HSE12s predicts that Mg₄Ru₂CuAg [No. 123] (2/2 SL) has a calculated band gap of 0.0 eV.
HSEsol gives GeS2 [I-42d] a calculated band gap of 3.6 eV. Experimentally, GeS2 (amorphous) has an optical gap of 3.07 eV.
DFT-r2SCAN gives LaNiSnSi [No. 63] a calculated band gap of 0.0 eV.
PBEsol+DMFT gives CrMnAs₂ [No. 31] a calculated band gap of 0.0 eV.
WC gives PdPbSe [Pca21] a calculated band gap of 0.0 eV.
SCAN+rVV10 predicts that LaCl₂I [No. 11] has a calculated band gap of 3.2 eV.
DFT-HSE06 predicts that CsAuHgTeSe [No. 39] (1/1 SL) has a calculated band gap of 1.9 eV.
B1WC gives InN [No. 136] a calculated band gap of 0.8 eV. When InN (wurtzite, P63mc) is measured, the band gap is 0.69 eV (298 K).
DFT-HSE06 gives ZrCuSiAs-type LaZnAsO a calculated band gap of 1.4 eV. When LaZnAsO (P4/nmm) is measured, the band gap is 1.5 eV (tetragonal ZrCuSiAs-type, quoted from earlier work).
evGW0@r2SCAN gives Cu₂O₃ [No. 43] (remark: doubtful) a calculated band gap of 1.0 eV.
DD-RSH-CAM gives LiLa2AuO2Te2 [P-4m2] a calculated band gap of 2.4 eV.
PBEsol+D3 gives Hg3S2Se [Cc] a calculated band gap of 0.0 eV.
DFT-r2SCAN predicts that A15 V₃Ir has a calculated band gap of 0.0 eV. In the lab, V3Ir (Pm-3n) shows a band gap of 0 eV (A15, a metal, no gap).
optB88-vdW predicts that MgCdTe₂ [No. 123] (1/1 SL) has a calculated band gap of 0.0 eV.
vdW-DF-cx gives Ti4Ni3Pt3 [Amm2] (1 + 1 superlattice) a calculated band gap of 0.0 eV.
PBEsol+D3(BJ) predicts that AlAs [No. 136] has a calculated band gap of 1.3 eV. As measured, AlAs (F-43m) has a band gap of 2.16 eV.
PBEsol+DMFT predicts that ZrNbC [No. 164] (2/2 SL) has a calculated band gap of 0.0 eV.
M06-SX gives AgIn₃SbAsSe₂ [No. 25] (3/3 SL) a calculated band gap of 0.3 eV.
DFT-HSE06 gives CsRbCu₂SSe [No. 8] (2/2 SL) a calculated band gap of 2.8 eV.
DFT-HSE06 gives CdHgP₄ [No. 22] a calculated band gap of 0.7 eV.
DFT-HSE06 gives ZnCdC₂N₄ [No. 166] (1/1 SL) a calculated band gap of 3.5 eV.
DFT-HSE06 predicts that Sc₃Ru₂Co [No. 65] has a calculated band gap of 0.0 eV.
HISS gives MgHf₂In [No. 123] a calculated band gap of 0.0 eV.
DFT-r2SCAN predicts that IrSnPb [No. 123] (2/2 SL) has a calculated band gap of 0.0 eV.
DFT-PBEsol gives NbVReMoB₄ [No. 38] (2/2 SL) a calculated band gap of 0.0 eV.
HSE03 gives Ba4Hg3Ga [Pmm2] a calculated band gap of 0.0 eV.
DFT-PBEsol predicts that CuAgO3 [P2] (2 + 2 superlattice) has a calculated band gap of 0.2 eV.
PBEsol+DMFT predicts that CrHfTaC3 [Imm2] has a calculated band gap of 0.0 eV.
WC predicts that Ta₄W₂TiAl [No. 123] (1/1 SL) has a calculated band gap of 0.0 eV.
DFT (LDA) gives BaCaHg2Ge2 [P-6m2] (2 + 2 superlattice) a calculated band gap of 0.0 eV.
DFT-HSE06 gives LiIr₂Si [No. 225] a calculated band gap of 0.0 eV.
DFT-PBEsol gives Zr₄RhAg [No. 65] a calculated band gap of 0.0 eV.